Benchmark for A15 Nb3Ge

Debye temperature: measured: 302 K (calorimetric, low-temperature specific heat); 304 K (A15, calorimetric, low-temperature specific heat) | calculated: r2SCAN+D3 363 K; PBE+D3 369 K; BEEF-vdW 343 K; vdW-DF2 299 K; PBE 338 K; PBEsol 360 K; PBE0 256 K; HSE06+D3 386 K; r2SCAN+D4 355 K; r2SCANh 346 K; BLYP 290 K; MS2 359 K; LDA 370 K; OFR2 347 K
Density: measured: 8.47 g/cm³ (β-W type, X-ray density) | calculated: PBE 8.489 g/cm³; r2SCAN 8.56 g/cm³; BEEF-vdW 8.46 g/cm³; PBEsol 8.782 g/cm³
Volume: measured: 17.25 Å³/atom (diffraction) | calculated: PBE 17.18 Å³/atom; r2SCAN+D4 16.95 Å³/atom; B3LYP 17.45 Å³/atom; HSE06 16.87 Å³/atom; SevenNet-l3i5 (machine-learned potential) 17.37 Å³/atom; rev-vdW-DF2 16.92 Å³/atom; revPBE 17.42 Å³/atom; revTPSS 16.72 Å³/atom; LDA 16.2 Å³/atom; r2SCAN 17.02 Å³/atom; WC 16.66 Å³/atom; PBE0 16.84 Å³/atom; AM05 16.55 Å³/atom; PBEsol 16.61 Å³/atom
Longitudinal speed of sound: measured: 5.78 km/s (300 K) | calculated: revPBE+D3 5.78 km/s; r2SCAN+D4 5.61 km/s; optB86b-vdW 5.54 km/s; PET-OMat-S (machine-learned potential) 5.383 km/s; vdW-DF3-opt2 5.54 km/s; LDA 5.7 km/s; revTPSS 5.7 km/s; PBE 5.44 km/s; OFR2 5.57 km/s; AM05 5.65 km/s; RPBE 5.35 km/s; PBEsol 5.61 km/s; PBE+D3 5.65 km/s; vdW-DF2 5.13 km/s
Transverse speed of sound: measured: 2.9 km/s (300 K) | calculated: rVV10 2.65 km/s; PBE 2.61 km/s; RPBE 2.54 km/s; r2SCAN+D4 2.73 km/s; optB86b-vdW 2.68 km/s; LDA 2.81 km/s; vdW-DF3-opt2 2.68 km/s; PBEsol 2.75 km/s; rev-vdW-DF2 2.66 km/s; OFR2 2.66 km/s; BEEF-vdW 2.65 km/s; r2SCAN+D3 2.78 km/s; vdW-DF2 2.35 km/s; vdW-DF-cx 2.74 km/s
Lattice constant a: measured: 5.158 Å (A15, neutron irradiated to 2.1e19 n/cm2, disordered, X-ray diffraction); 5.168 Å (cubic, X-ray diffraction); 5.142 Å (A15, CVD, unirradiated, order parameter 0.86) | calculated: vdW-DF2 5.275 Å; PBE 5.16 Å; revPBE 5.184 Å; r2SCAN 5.145 Å; LDA 5.069 Å; MS2 5.12 Å; revTPSS 5.114 Å; PBEsol 5.103 Å; SCAN 5.132 Å; B3LYP 5.188 Å; r2SCAN0 5.122 Å; PBE0 5.126 Å; HSE06 5.129 Å; r2SCANh 5.137 Å